Calculated properties

HSE06 predicts that TlPd(SO4)2 in P-1 has a calculated energy gap of 2.3 eV.

r2SCAN predicts that Ti4CoZn intermetallic in P4/mmm has a magnetic moment of 0.0 Bohr magnetons per atom.

r2SCAN+U predicts that layered Li2MnO3 in C2/m has a largest sphere-integrated spin magnetisation of 2.61 Bohr magnetons. Measurements on it find an ordered moment of 2.345 μB (for Mn, 6 K, neutron powder diffraction).

r2SCAN predicts that VMnNi14 in P4/mmm has a magnetic moment of 0.7 Bohr magnetons per atom.

r2SCAN+U+rVV10 shifted to the HSE06 gap gives the manganese zirconium bromide MnZrBr6 in P-31c a n_⊥c (λ = 589 nm) of 2.16 and an index of refraction along c at a wavelength of 589 nm of 2.12.

r2SCAN predicts that Sc5Cu4Zn in P4/mmm (remark: metallic, and in good metals electrons carry most of the heat) has a B/G ratio of 2.03, a longitudinal sound velocity of 5.42 km/s, a transverse sound velocity of 2.95 km/s, an average elastic wave velocity v_m of 3.30 km/s, a Θ_D of 380 K and a minimum lattice thermal conductivity of 0.94 W m-1 K-1.

r2SCAN+U shifted to the HSE06 gap predicts that CuV3(PO4)4 in Pm has a refractive index at 8° from [001] at a wavelength of 589 nm of 1.78, a refractive index n_b at 589 nm of 1.93 and a refractive index n for 589 nm light polarised nearly normal to the b–c plane of 2.00.

r2SCAN gives the 99Ru Mössbauer spectrum of Y4MgRu2Cu in R-3m a δ(Ru) relative to metallic Ru of 0.04 mm/s, a Ru quadrupole interaction eQV_zz of -0.05 mm/s, a ruthenium electric field gradient (V_zz) of -0.64 ×10²¹ V/m² and an electric field gradient asymmetry η at the ruthenium nucleus of 0.00.

r2SCAN+U gives the thallium plutonium chloride TlPuCl6 in R-3 an E_hull of 127 meV/atom and a crystallographic density D_x of 4.23 g/cm3.

r2SCAN predicts that Nb6RhPd intermetallic in I4/mmm has a Nb-4d N(E_F) per eV per Nb atom of 1.04, a Rh-4d N(E_F) per eV per Rh atom of 0.63 and a Pd-4d N(E_F) per eV per Pd atom of 0.51.

r2SCAN predicts that Sr3PoO6 in P21/c has a polonium electric field gradient (V_zz) of 3.23 ×10²¹ V/m² and an electric field gradient asymmetry η at the polonium nucleus of 0.96.

r2SCAN gives TlAl(SO4)2 in P-3m1 a density-of-states mass of conduction electrons of 0.78 m0, an effective density of states in the conduction band at 300 K of 1.7e+19 cm⁻³, an energy distance from the lowest conduction band to the next of 1.46 eV, a hole eff. mass of 3.1 m0, a valence-band density-of-states effective mass of 9.9 m0 and a valence-band effective DOS at 300 K of 7.9e+20 cm⁻³.